Cu1 In2 La1 (I4/mmm, No. 139) | DFT (r2SCAN) (remark: metallic, and in good metals electrons carry most of the heat) | bulk over shear modulus: 1.90 | longitudinal sound speed: 3.71 km/s | transverse sound speed: 2.06 km/s | mean sound speed: 2.30 km/s | Debye temperature: 238 K | minimum lattice thermal conductivity: 0.53 W/(m K)
As4 Hf3 Ni2 Pd2 (Pm, No. 6) | DFT (r2SCAN) (remark: metallic, and in good metals electrons carry most of the heat) | bulk over shear modulus: 2.26 | longitudinal sound speed: 4.66 km/s | transverse sound speed: 2.46 km/s | mean sound speed: 2.75 km/s | Debye temperature: 319 K | minimum lattice thermal conductivity: 0.81 W/(m K)
Ta2Nb5Ni6 (R-3m) | DFT (r2SCAN) (remark: metallic, and in good metals electrons carry most of the heat) | bulk over shear modulus: 2.30 | longitudinal sound speed: 5.70 km/s | transverse sound speed: 2.99 km/s | mean sound speed: 3.35 km/s | Debye temperature: 411 K | minimum lattice thermal conductivity: 1.1 W/(m K)
Au4 In1 Sc1 (C2/m, No. 12) | DFT (r2SCAN) (remark: metallic, and in good metals electrons carry most of the heat) | bulk over shear modulus: 3.61 | longitudinal sound speed: 3.36 km/s | transverse sound speed: 1.51 km/s | mean sound speed: 1.71 km/s | Debye temperature: 191 K | minimum lattice thermal conductivity: 0.50 W/(m K)
ZnO (P42/mnm) | DFT (r2SCAN) | bulk over shear modulus: 4.01 | longitudinal sound speed: 5.79 km/s | transverse sound speed: 2.50 km/s | mean sound speed: 2.83 km/s | Debye temperature: 364 K | minimum lattice thermal conductivity: 1.1 W/(m K); vs observed: ZnO (P63mc): longitudinal speed of sound = 6.4 km/s (300 K), transverse speed of sound = 2868 m/s (ceramic, conventionally sintered, extrapolated to zero porosity, ultrasonic velocity); ZnO (zincite, P63mc): Debye temperature = 410 K (from elastic constants)
Ga4 Ir1 La2 Zn3 (P-4m2, No. 115) | DFT (r2SCAN) (remark: metallic, and in good metals electrons carry most of the heat) | bulk over shear modulus: 2.38 | longitudinal sound speed: 4.16 km/s | transverse sound speed: 2.16 km/s | mean sound speed: 2.41 km/s | Debye temperature: 268 K | minimum lattice thermal conductivity: 0.66 W/(m K)
Cl2 Mn3 O8 Sr4 (I4/mmm, No. 139) | r²SCAN+U | bulk over shear modulus: 1.32 | longitudinal sound speed: 5.54 km/s | transverse sound speed: 3.40 km/s | mean sound speed: 3.76 km/s | Debye temperature: 462 K | minimum lattice thermal conductivity: 1.2 W/(m K)
As1 Na1 Pb1 (P6₃mc, No. 186) | r²SCAN+rVV10 | bulk over shear modulus: 1.84 | longitudinal sound speed: 2.72 km/s | transverse sound speed: 1.53 km/s | mean sound speed: 1.70 km/s | Debye temperature: 167 K | minimum lattice thermal conductivity: 0.35 W/(m K)
Cu2 O4 Sc1 (I4₁/a, No. 88) | DFT (r2SCAN) | bulk over shear modulus: 2.42 | longitudinal sound speed: 7.15 km/s | transverse sound speed: 3.69 km/s | mean sound speed: 4.13 km/s | Debye temperature: 573 K | minimum lattice thermal conductivity: 1.8 W/(m K)
orthorhombic lanthanum orthotantalate | DFT (r2SCAN) | bulk over shear modulus: 1.96 | longitudinal sound speed: 5.51 km/s | transverse sound speed: 3.04 km/s | mean sound speed: 3.39 km/s | Debye temperature: 422 K | minimum lattice thermal conductivity: 1.1 W/(m K)
Sr2RhGa3 (P63/mmc) | DFT (r2SCAN) (remark: metallic, and in good metals electrons carry most of the heat) | bulk over shear modulus: 1.50 | longitudinal sound speed: 4.17 km/s | transverse sound speed: 2.47 km/s | mean sound speed: 2.74 km/s | Debye temperature: 294 K | minimum lattice thermal conductivity: 0.66 W/(m K)
Ba3 In2 O9 W1 (P-3m1, No. 164) | DFT (r2SCAN) | bulk over shear modulus: 1.87 | longitudinal sound speed: 5.73 km/s | transverse sound speed: 3.20 km/s | mean sound speed: 3.57 km/s | Debye temperature: 436 K | minimum lattice thermal conductivity: 1.1 W/(m K)
TiNb2C3 (C2/m) | DFT (r2SCAN) (remark: metallic, and in good metals electrons carry most of the heat) | bulk over shear modulus: 1.39 | longitudinal sound speed: 9.19 km/s | transverse sound speed: 5.57 km/s | mean sound speed: 6.15 km/s | Debye temperature: 826 K | minimum lattice thermal conductivity: 2.3 W/(m K)
Ba2MgCu3Sb4 (P-4m2) | r²SCAN+rVV10 (remark: metallic, and in good metals electrons carry most of the heat) | bulk over shear modulus: 1.77 | longitudinal sound speed: 4.01 km/s | transverse sound speed: 2.27 km/s | mean sound speed: 2.53 km/s | Debye temperature: 259 K | minimum lattice thermal conductivity: 0.56 W/(m K)
Ir1 Th1 (Cmcm, No. 63) | DFT (r2SCAN) (remark: metallic, and in good metals electrons carry most of the heat) | bulk over shear modulus: 6.53 | longitudinal sound speed: 3.34 km/s | transverse sound speed: 1.19 km/s | mean sound speed: 1.35 km/s | Debye temperature: 141 K | minimum lattice thermal conductivity: 0.39 W/(m K); vs observed: Debye temperature = 177 K (from the heat capacity)
Co2 F6 Ni1 (P4₂/mnm, No. 136) | r²SCAN+U | bulk over shear modulus: 3.23 | longitudinal sound speed: 6.00 km/s | transverse sound speed: 2.81 km/s | mean sound speed: 3.17 km/s | Debye temperature: 417 K | minimum lattice thermal conductivity: 1.3 W/(m K)